Computed values

Crystal, Symmetry, System, Theory, Remark, Mean atomic volume [Å³ per atom], experiment
Cd2In2BiSbSe2, Pm, 1:1 superlattice, PET-OMat-S (machine-learned potential), -, 34.4, -
Au2InSn, P-3m1, 2:2 superlattice, PET-OMAD-S (machine-learned potential), -, 22.1, -
tetragonal Mo2B, -, -, HSE06, -, 12.0, volume = 12.15 Å³/atom (diffraction)
beta-cristobalite SiO2, I-42d, -, r²SCAN, -, 15.0, SiO2 (P3221): volume = 12.55 Å³/atom (diffraction)
LiCoIrSi, P3m1, 3:3 superlattice, SevenNet-0 (machine-learned potential), -, 11.6, -
CdCN2, R-3m, -, LDA, -, 12.7, volume = 13.10 Å³/atom (diffraction)
TiPtPdAu, I-4m2, -, SevenNet-l3i5 (machine-learned potential), -, 16.0, -
ordered HfNbCSe0.5S0.5, P3m1, 2:2 superlattice, mBEEF, -, 14.5, -
USbTe, P4/nmm, -, r²SCAN, -, 29.4, volume = 28.15 Å³/atom (diffraction)
SnTeSe, P-3m1, 4:4 superlattice, rev-vdW-DF2, -, 27.9, -
ordered Hf0.25Ti0.25Zr0.5TaGe, P4mm, 1:1 superlattice, PBEsol, -, 17.8, -
Ti2Co4CuRh, P4/mmm, 2:2 superlattice, r²SCAN, doubtful, 12.2, -
chalcopyrite CuGaTe2, -, -, PET-MAD-S 1.6 (machine-learned potential), -, 27.4, -
SrMg3Ag2, P6/mmm, -, PET-OMat-S (machine-learned potential), -, 24.7, -
TiCuAu, P6/mmm, 2:2 superlattice, EAM (force field), -, 16.3, -
ZrSnSi2O8, P2/c, 2:2 superlattice, rigid-ion Morse (force field), -, 10.0, -